CaCl2 in Fm-3m | GW (G0W0 from LDA) | calculated energy gap 7.54 eV; vs lab value: CaCl2 (Pnnm): band gap 10.5 eV (single crystal, XPS and quantum yield)
Nb2CGa MAX phase in No. 194 | PBE | formation energy from the elements -0.61 eV atom⁻¹
c-BAs, at 6 GPa | PBEsol | calculated energy gap 1.04 eV; vs lab value: BAs (cubic, F-43m) at ambient pressure: band gap 1.81 eV
AuAg2Sn in No. 187 | PBEsol | V/N 18.8 A^3/atom
luzonite Al0.25Ga0.75As in No. 215 | PBEsol | vL (polycrystal) 5.075 km s⁻¹ | transverse sound velocity vt of the polycrystalline aggregate 2.926 km s⁻¹ | Debye characteristic temperature from elastic data 341.4 K
ordered AlP0.25As0.75 in No. 121 | PBE | frequency of the lowest Γ-point optical mode (negative values denote imaginary frequencies) 106.6 cm^-1
CdGeN2 in R-3m | PET-MAD-S 1.6+D3(BJ) (machine-learned potential) (remark: without LO-TO splitting) | highest Γ-point phonon frequency 652 cm^-1
cristobalite-type BPO4 in No. 82, at 4.5 GPa | PBE0@PBE | calculated energy gap 10.49 eV
NaN3 in No. 166 | LDA | orientationally averaged effective hole mass (harmonic average) 2.010 m_e | C11 42.56 GPa | C12 18.95 GPa | C13 28.92 GPa | C33 121.9 GPa
C15 ZrMo2, +1.2% biaxial strain in the (001) plane | RPBE | calculated energy gap 0.00 eV; vs lab value: unstrained ZrMo2 (Laves, Fd-3m): band gap 0 eV (a metal, no gap)
B1 LaSe | r²SCAN | density of electronic states g(E) within roughly 0.2 eV on either side of the Fermi level 0.565 states/eV per atom | average band velocity magnitude at EF 7.256 10⁵ m/s | direction-averaged Drude plasma frequency 5.673 eV | direction-averaged ρλ 11.70 10⁻¹⁶ Ω m²
SrLa3Bi2 in No. 71 | r²SCAN | density of electronic states g(E) within roughly 0.4 eV on either side of the Fermi level 1.032 states/eV per atom | formation energy referenced to the I4/mmm phases of Sr2Bi and La2Bi 105.2 meV/atom
InGa2PBi2 in No. 119 | PBEsol | density of electronic states g(E) within roughly 0.2 eV on either side of the Fermi level 0.158 states/eV per atom
Ta3VC4 in No. 65 | PBEsol | calculated energy gap 0.00 eV
CsCl-type RuAl, -0.75% biaxial strain in the (111) plane | PBEsol | density of electronic states g(E) within roughly 0.2 eV on either side of the Fermi level 0.767 states/eV per atom | average band velocity magnitude at EF 5.726 10⁵ m/s | direction-averaged Drude plasma frequency 7.982 eV | ab-plane unscreened plasma frequency 8.020 eV | c-axis Drude plasma frequency 7.905 eV | direction-averaged ρλ 5.465 10⁻¹⁶ Ω m²
RhIn3 in No. 221 | PBEsol (remark: doubtful) | density of electronic states g(E) within roughly 0.2 eV on either side of the Fermi level 0.667 states/eV per atom
AlB2-type TaB2 in P6/mmm, -1.2% uniaxial strain along [11-20] | PBEsol | lattice parameter a 3.079 Å | lattice parameter c 3.302 Å | crystallographic density Dx 12.49 g cm⁻³ | mean nearest-neighbour (NN) spacing 1.983 Å | shortest bond length from Ta to its first coordination sphere 2.417 Å | distance from tantalum to the furthest atom in its first coordination sphere 2.431 Å; vs lab value: unstrained TaB2 (AlB2 type, P6/mmm): a = 3.088 Å (X-ray diffraction); unstrained TaB2 (P6/mmm): density 12.54 g/cm³
ZnSiN2 in P3m1, +1% biaxial strain in the (10-10) plane | PBE+D3(BJ) | calculated Eg^dir 0.764 eV
tetragonal AgInS2 | HSE06@PBE | calculated energy gap 1.37 eV; vs lab value: band gap 1.87 eV (300 K)
A15 Nb3Sb | PET-OMAD-S (machine-learned potential) | V/N 18.0 A^3/atom; vs lab value: volume 18.24 Å³/atom (diffraction)
SrMg2Sb2 in No. 164 | rev-vdW-DF2 | orientationally averaged effective hole mass (harmonic average) 0.193 m_e
ordered Ga0.75Al0.25Sb in No. 115 | PBEsol | Debye characteristic temperature from elastic data 261.6 K
CaMg2Bi2 in No. 164 | PBEsol | lattice parameter a 4.732 Å | lattice parameter c 7.593 Å | crystallographic density Dx 5.713 g cm⁻³ | mean nearest-neighbour (NN) spacing 2.986 Å; vs lab value: a = 4.733, c = 7.678 Å (CaAl2Si2 type, trigonal, 300 K, neutron powder diffraction), density 5.8 g/cm³ (Al2CaSi2 type, direct density measurement)
anti-NiAs-type NbN | PET-MAD-S 1.6 (machine-learned potential) | V/N 10.7 A^3/atom; vs lab value: volume 10.55 Å³/atom (diffraction)